DFT results

* CsKAl$_6$O$_4$N$_4$ (space group I-42d), (001) slab: r²SCAN+rVV10 (remark: may be polar) surface energy 0.5 J/m2
* CaLu$_2$ZrSeS$_5$ (space group Cm): r²SCAN+rVV10 computed band-gap energy 1.7 eV
* CuMg$_{30}$BSe$_{32}$ (space group C2): HSEsol heat of formation -1.3 eV/atom
* NbSiSb (space group P4/nmm): DFT (r2SCAN) mass density 7.34 g/cm^3, energy relative to competing phases -26 meV/atom, atomization energy per atom 4.99 eV/atom, DOS(E$_F$) 0.16 per eV per atom
* MgSi$_2$B$_{12}$ (space group Pbam): HSEsol computed minimum vertical gap between the valence and conduction bands 2.57 eV, mass density 2.51 g/cm^3, energy relative to competing phases 26 meV/atom
* MgZn2-type YRu$_2$, interstitial He: DFT (r2SCAN) change in total magnetic moment of the cell on adding one He atom 0.00 Bohr magnetons
* Pb$_{15}$Zr$_{16}$O$_{45}$(TeO$_3$) (space group C2): hybrid DFT (HSE06) cell volume per atom 15 Å3/atom
* cubic RbK2BiSe3 (space group P213): r²SCAN+rVV10 total magnetic moment per atom 0.0 μ_B/atom
* Zr$_2$MoAl$_3$ (space group P6$_3$/mmc), compare: mixture: RPBE RPBE equilibrium volume 18.39 Å3/atom, ΔE$_f$ (RPBE) -0.404 eV/atom, largest atomic magnetic moment calculated with the RPBE functional 0.00 Bohr magnetons
* AlReO$_4$ (space group C2/m): DFT (r2SCAN) bulk modulus B$_0$ 264 GPa
* LiPtRhO$_4$ (space group P4$_1$22): DFT (r2SCAN) bulk modulus B$_0$ 122 GPa
* NbFeGa$_2$ (space group Pbam): DFT (r2SCAN) mass density 8.07 g/cm^3, atomization energy per atom 4.44 eV/atom, DOS(E$_F$) 0.426 per eV per atom
* Ra$_3$Sn$_2$Te$_6$ (space group R-3c), (10-14) slab: DFT (r2SCAN) surface energy 0.3 J/m2
* Zn$_{13}$InAsS$_{13}$ (space group R3): r²SCANh heat of formation -0.9 eV/atom
* SrLaAlTiO6 (space group Pmmm): hybrid DFT (HSE06) computed minimum vertical gap between the valence and conduction bands 4.17 eV, computed band gap including spin-orbit coupling 3.98 eV
* brannerite-type ZnV2O6 (space group C2/m): DD-r²SCANH with spin-orbit coupling computed band-gap energy 4.2 eV; vs observed: band gap = 2.09 eV (powder, diffuse reflectance)
* Ni$_2$Pd$_3$Pt$_5$ (space group P4/mmm), (102) slab: DFT (r2SCAN) work function φ 5.0 eV
* Zn$_{11}$SiTe$_8$Se$_4$ (space group P1): hybrid DFT (HSE06) computed band-gap energy 1.6 eV
* Na$_2$Co$_5$O$_{10}$ (space group P-1): r²SCAN+U+rVV10 modulus of rigidity (G) 46 GPa, Young's modulus (Y) 118 GPa
* Zr$_4$O$_4$Se$_3$S (space group R3), N dopant on an O site: the study of a defect (r²SCAN, against HSE06's band edges) E$_{form}$ (mid-gap Fermi level, growth conditions favoring the defect) 0.59 eV
* SrSi$_6$N$_8$ (space group Pmn2$_1$): G0W0 from r²SCAN (with r²SCAN's spin-orbit coupling added) minimum vertical band gap from one-shot GW with spin-orbit coupling 4.30 eV, computed G₀W₀+SOC gap difference E$_g$(direct) − E$_g$(fundamental) 0.33 eV
* Rh3Pt4As8P6 (space group P21/c): DFT (r2SCAN) heat of formation -0.6 eV/atom
* Hf$_4$Ta$_5$Si$_6$N$_{18}$ (space group C2/m): DFT (r2SCAN) modulus of rigidity (G) 98 GPa, Young's modulus (Y) 232 GPa
* selenium dioxide (space group P2$_1$/c): vdW-DF-cx cell volume per atom 16 Å3/atom; vs observed: SeO2 (P42/mbc): volume = 14.58 Å³/atom (139 K, diffraction)